We ran DFT (PBE) on rhombohedral WRu3 (R-3m) and found that its electronic density of states near the Fermi level (within about 0.2 eV) is 1.492 states/eV per atom and its mean Fermi velocity ⟨vF⟩ is 3.147 10⁵ m/s.

We ran DFT (PBE) on rocksalt MgS (-1.5% biaxial strain in the (001) plane) and found that its density is 2.683 g/cm^3, its mean nearest-neighbour distance is 2.573 Å, its shortest bond length from S to its first coordination sphere is 2.573 Å, its largest S–ligand distance in the first coordination shell is 2.636 Å and its ε⊥ (normal to the (001) plane) is 0.923 %. In experiments on unstrained MgS (Fm-3m), the density is 2.68 g/cm³ (pycnometry).

When wurtzite LiBr is calculated with DFT (PBEsol), the average volume per atom is 24 A^3/atom. In the lab, LiBr (Fm-3m) shows a volume of 20.81 Å³/atom (diffraction).

When monoclinic CoNiCuAl3 (Pm) (-2.25% biaxial strain in the (010) plane) is calculated with WC, the magnetic moment is 0.1 μ_B/atom.